Computed values

Within r²SCAN, Fe4 Pd5 V1 (space group P4/mmm) is found to have a density of states at the Fermi level of 0.70 per eV per atom.
Within HSE06, K4BeBi2 (space group R-3m) is found to have a calculated Eg (direct) of 1.11 eV, a calculated band gap including spin-orbit coupling of 0.59 eV and a calculated direct band gap with SOC of 0.59 eV.
Within r²SCAN, dysprosium oxide telluride (space group I4/mmm) is found to have a Dy–O nearest-neighbor distance of 2.24 Å and a Dy–Te nearest-neighbor distance of 3.43 Å.
Within r²SCAN, In3 Zn1 Zr2 (space group Cmmm) is found to have a reflectivity at 450 nm of 51 %, a reflectivity at 550 nm of 51 %, a reflectivity at 633 nm of 50 % and a reflectivity at 650 nm of 50 %.
Within r²SCAN, As1 Cd1 Ce1 O1 (space group P4/nmm) is found to have a valence-band separation Ev1 − Ev2 within the VBM spin channel of 0.00 eV.
Within r²SCAN, Sr2MgPt3Sn4 (space group P-4m2) is found to have a Pt–Sn nearest-neighbor distance of 2.66 Å, a Mg–Sn nearest-neighbor distance of 2.79 Å and a Sr–Sn nearest-neighbor distance of 3.48 Å.
Ba1 Ga2 O8 Si2 (space group C2/c) was studied in r²SCAN, where its cell volume per atom equals 15 A^3/atom. As measured, it has a volume of 14.66 Å³/atom (diffraction).
Within r²SCAN, Cr1 O8 Re2 (space group C2/m) is found to have a Curie–Weiss temperature of -192 K.